crystal	space group	case	method	result	experiment
tetragonal W₂BiLiO₈	I-4	-	HSE06	computed minimum vertical band gap 4.656 eV	-
K2GaF5	P4/mmm	-	HSE06	computed minimum vertical band gap 7.951 eV; G_VRH 11.62 GPa; Young's modulus E in the Hill approximation 30.24 GPa; second-order elastic constant C11 42.87 GPa; second-order elastic constant C12 4.80 GPa; second-order elastic constant C13 12.29 GPa	-
rhombohedral Al₂Sc₃N₅	R-3m	-	r2SCAN0	computed minimum vertical band gap 3.739 eV	-
orthorhombic InScLaN₃	Imm2	-	HSE06	computed minimum vertical band gap 1.482 eV	-
cubic Cs₃TeF	Pm-3m	-	DSH	computed minimum vertical band gap 3.836 eV	-
rhombohedral NaScSSe	R3m	fixed ScAgSSe cell	LDA	computed minimum vertical band gap 2.068 eV	-
rhombohedral Al₂InBP₄	R3m	at 4 GPa	sX-LDA	computed minimum vertical band gap 0.429 eV	-
monoclinic GaCdCuS₃	Cm	(001) plane strained biaxially by -1.5%	r²SCAN	computed minimum vertical band gap 0.607 eV	-
CdAc2O4	I4/mmm	-	DD-RSH-CAM	computed minimum vertical band gap 5.236 eV	-
tetragonal PtS	P4₂/m	(001) plane strained biaxially by -1.5%	LAK	computed minimum vertical band gap 0.579 eV	unstrained PtS (P42/mmc): band gap = 1.4 eV (powder, diffuse reflectance)
B3 MgS	-	-	HSE06	computed minimum vertical band gap 4.556 eV	-
θ-Al₂O₃	C2/m	(001) in-plane biaxial strain of +2%, no out-of-plane cell relaxation	HLE17	computed minimum vertical band gap 5.520 eV	unstrained Al2O3 (R-3c): band gap = 8.8 eV
monoclinic InSe	C2/m	+3.38% shear strain between [010] and [100]	rev-vdW-DF2	computed minimum vertical band gap 1.014 eV	unstrained InSe (hexagonal layered): smallest direct gap = 1.4 eV
monoclinic InCl₂Br	C2/m	under +1.5% shear between [010] and [001]	HISS	computed minimum vertical band gap 5.149 eV	-
rhombohedral Zn₃Mg₂SSe₄	R3m	(10-10) plane strained biaxially by +0.8%	r²SCAN	computed minimum vertical band gap 2.080 eV	-
monoclinic InLu₇O₁₂	Pm	fixed Sc₇InO₁₂ cell	HSE06	computed minimum vertical band gap 4.525 eV	-
wurtzite CdSe	P63mc	at 0.5 GPa	DD-RSH-CAM	computed minimum vertical band gap 1.729 eV	CdSe (P63mc) at ambient pressure: band gap = 1.8 eV (0 K)
rhombohedral HgMg₄S₂Se₃	R3m	under +1.2% shear between [11-20] and [0001]	LDA	computed minimum vertical band gap 0.607 eV	-
zinc-blende GaN	-	(110) plane strained biaxially by -1%	RS-DDH	computed minimum vertical band gap 3.138 eV	unstrained GaN (zincblende, F-43m): band gap = 3.3 eV (0 K, direct)
trigonal Li₄Se₃S	P3m1	under +5.4% shear between [0001] and [11-20]	GLLB-SC	computed minimum vertical band gap 1.248 eV	-
trigonal PdRbO₆Br	P312	fixed CsPdO₆Br cell	evGW0@PBEsol	computed minimum vertical band gap 3.443 eV	-
monoclinic Ag₄KCsRb₂Se₄	C2/m	fixed Rb₂CsKAg₄Te₄ cell	HSE06	computed minimum vertical band gap 0.926 eV	-
AlGa2NAs2	Imm2	+2.25% uniaxial strain along [100], other dimensions held	M08-SO	computed minimum vertical band gap 2.560 eV	-
monoclinic BaGe₂Br₆	C2/m	fixed PbGe₂Br₆ cell	r2SCAN+rVV10	computed minimum vertical band gap 2.801 eV	-